Simulation summary

Sr4Y4Mn2Fe3Zr3O24 (P21/c) | DFT (r2SCAN) (remark: the magnetic order is undecided) | highest magnetic moment on any atom: 3.78 μ_B | saturation magnetization: 0.00 T | magnitude of the spin polarisation of the Fermi-level density of states: 0.00 % | energy gain of the FM state over the most stable alternative spin configuration: -138 meV per magnetic atom
Mg2Cr2S5 (Pmc21) | r2SCAN+rVV10 (remark: the magnetic order is undecided) | highest magnetic moment on any atom: 2.79 μ_B | saturation magnetization: 0.43 T | energy gain of the FM state over the most stable alternative spin configuration: 0.0 meV per magnetic atom
Ta4MnFe (P4/nmm) | DFT (r2SCAN) | highest magnetic moment on any atom: 3.12 μ_B | saturation magnetization: 0.00 T | magnitude of the spin polarisation of the Fermi-level density of states: 0.00 % | energy gain of the FM state over the most stable alternative spin configuration: -27 meV per magnetic atom
CoNi7 (Fm-3m) | DFT (r2SCAN) | highest magnetic moment on any atom: 1.96 μ_B | saturation magnetization: 0.95 T | magnitude of the spin polarisation of the Fermi-level density of states: 72 % | energy gain of the FM state over the most stable alternative spin configuration: 74 meV per magnetic atom
Nb4Mn2Be5Si (Amm2) | DFT (r2SCAN) | highest magnetic moment on any atom: 3.06 μ_B | saturation magnetization: 0.00 T | magnitude of the spin polarisation of the Fermi-level density of states: 0.00 % | energy gain of the FM state over the most stable alternative spin configuration: -79 meV per magnetic atom
Y2MnBBi (C2) | r2SCAN+rVV10 (remark: the magnetic order is undecided) | highest magnetic moment on any atom: 3.63 μ_B | saturation magnetization: 0.12 T | magnitude of the spin polarisation of the Fermi-level density of states: 0.00 % | energy gain of the FM state over the most stable alternative spin configuration: -98 meV per magnetic atom
Mn4FeGe (Cmmm) | DFT (r2SCAN) | highest magnetic moment on any atom: 3.42 μ_B | saturation magnetization: 0.00 T | magnitude of the spin polarisation of the Fermi-level density of states: 0.00 % | energy gain of the FM state over the most stable alternative spin configuration: -164 meV per magnetic atom
Co2B (Pnma) | DFT (r2SCAN) | highest magnetic moment on any atom: 1.44 μ_B | saturation magnetization: 0.96 T | magnitude of the spin polarisation of the Fermi-level density of states: 50 % | energy gain of the FM state over the most stable alternative spin configuration: 52 meV per magnetic atom [observed: Co2B (I4/mcm): net moment 0.54 μB/atom (at a low temperature, by magnetometry, on a single crystal); Co2B (tetragonal CuAl2-type, I4/mcm): ordered moment 0.8 μB (for Co)]